Computed values

crystal	symmetry	case	functional	remark	result	lab value
ordered Cd0.8Zn0.2Se0.2Te0.8	Cm, No. 8	-	DFT-r2SCAN	-	hole mass (harmonic mean over directions) 0.224 m_e; shear modulus (Hill average) 16.03 GPa; Young's modulus (Hill average) 42.85 GPa; Poisson's ratio (Hill average) 0.337; longitudinal speed of sound in a polycrystal 3.394 km/s	-
Ti2Nb2CrN5	R-3m	R-3m order with 43% unlike pairs	DFT-r2SCAN	-	density of states within about 0.4 eV of the Fermi level 0.362 states/eV per atom; spin polarisation near the Fermi level -5.36 %; largest spin moment on one atom 2.521 μB	-
Sc7Ni2Te2	Imm2, No. 44	-	optPBE-vdW	-	calculated band gap 0.00 eV	-
CaC4O4	I4_1/amd, No. 141	[100] axis strained by +1.6%, remaining dimensions unchanged	DFT-r2SCAN	doubtful	hole mass (harmonic mean over directions) 3.447 m_e	-
In3Ga4BP8	P3m1, No. 156	-	DFT-HSE06	-	calculated smallest direct gap 0.418 eV	-
Ru3CuGa4	R-3m	at 12 GPa	DFT-PBEsol	-	density of states within about 0.2 eV of the Fermi level 0.247 states/eV per atom	-
Co2Pt7	Fmmm, No. 69	-	DFT-HSE06	-	net moment 0.67 μB/atom	-
BaIrRhO6	P312	at 2 GPa	DFT-r2SCAN	-	volume 14.6 Å³/atom	-
BiAsSe3	R3m, No. 160	-	r2SCAN+D4	-	volume 26.0 Å³/atom	-
HgZn4Se4Te	R3m	-	MACE-MPA-0+D3(BJ) (machine-learned potential)	-	lowest optical phonon at the zone centre (negative if imaginary) 13.93 cm⁻¹	-
LiGaSnSe4	Ama2, No. 40	-	DFT-HSE06	-	calculated band gap 1.23 eV	-
Ta2Cr2AlC3	P63/mmc	+1% biaxial strain in the (0001) plane	DFT-PBEsol	-	density of states within about 0.4 eV of the Fermi level 0.476 states/eV per atom; spin polarisation near the Fermi level 9.99 %; largest spin moment on one atom 1.050 μB; energy relative to the unstrained cell 2.721 meV/atom; mean in-plane stress, positive in tension 4.133 GPa	-
Fe3Au2	P4/mmm, No. 123	-	DFT-PBEsol	-	transverse speed of sound in a polycrystal 1.983 km/s; elastic Debye temperature 277.4 K	-
C14H8Se2	P2_1/c, No. 14	-	r2SCAN+rVV10+SOC	-	calculated band gap 2.61 eV	-
V2AlC	R-3m, No. 166	-	PET-OMat-S (machine-learned potential)	-	elastic Debye temperature 574.7 K	V2AlC (P63/mmc): Debye temperature = 658 K (polycrystal, calorimetric, low-temperature heat capacity)
Y2CuAgSe4	C2/m	C2/m order with 100% unlike pairs	MACE-MPA-0 (machine-learned potential)	-	bulk modulus 45 GPa	-
CsAuBr2I	I4/mmm	-	GAM	-	energy of formation -0.92 eV/atom	-
In5As3S3	Pmm2, No. 25	under biaxial strain of +3.6% in the (010) plane, other dimensions fixed	PBE0	-	calculated band gap 1.49 eV	-
C6H14P4O4Te2	P-1	+2.4% biaxial strain in the (001) plane, other dimensions held	HSE06+D3(BJ)	-	calculated band gap 1.21 eV	-
BeCd2Se2Te	P3m1, No. 156	using the BeZn2Se2Te cell parameters	DFT-PBEsol	-	mean electron mass 0.13 m_e	-
Ta6CuP2	P-62m, No. 189	-	DFT (LDA)	-	calculated band gap 0.00 eV	-
RuCoAg2Al6	P3m1	-1.2% biaxial strain in the (10-10) plane	DFT-r2SCAN	-	lattice constant c 10.24 Å; density 5.728 g/cm³; mean distance to the nearest neighbour 2.477 Å; shortest distance from Al to its first shell of neighbours 2.427 Å; longest distance from Al to its first shell of neighbours 2.845 Å; strain normal to the (10-10) plane 0.886 %	-
C22H10Cl4N2	P-1	-	BEEF-vdW	-	mean electron mass 3.60 m_e	-
Li2AgAsSeS3	Cm, No. 8	(100) in-plane biaxial strain of -2.4%	DFT-HSE06	-	calculated smallest direct gap 2.771 eV; energy relative to the unstrained cell 6.100 meV/atom; mean in-plane stress, positive in tension -1.813 GPa	-
CuAgAsO3	Pc, No. 7	-	DFT-r2SCAN	-	lowest optical phonon at the zone centre (negative if imaginary) 20.82 cm⁻¹	-
CaPt4In2Sn	R-3m	-	PET-OMat-S (machine-learned potential)	doubtful: it relaxed to a cell whose proportions differ from the given one's by over 8%	volume 19.7 Å³/atom	-
CdAg3	P6_3/mmc, No. 194	-	DFT-r2SCAN	-	volume 18.0 Å³/atom	-
BaTaNO2	Imma, No. 74	-	revM06	-	calculated band gap 3.11 eV	BaTaNO2 (perovskite, Pm-3m): optical gap = 1.9 eV (powder, 298 K, diffuse reflectance onset)
C10H14N4NiO10	P-1, No. 2	-	DFT-HSE06	-	net moment 0.05 μB/atom	-
Mn2B	I4/mcm, No. 140	at p = 4 GPa	DFT-PBEsol	-	volume 8.4 Å³/atom	Mn2B (I4/mcm) at ambient pressure: volume = 9.29 Å³/atom (diffraction)
CoSn2	I4/mcm	+3% uniaxial strain along [100]	SCAN+rVV10	-	calculated band gap 0.00 eV	-
Ag2O3	Fdd2, No. 43	-	DFT-HSE06	-	calculated smallest direct gap 2.080 eV	-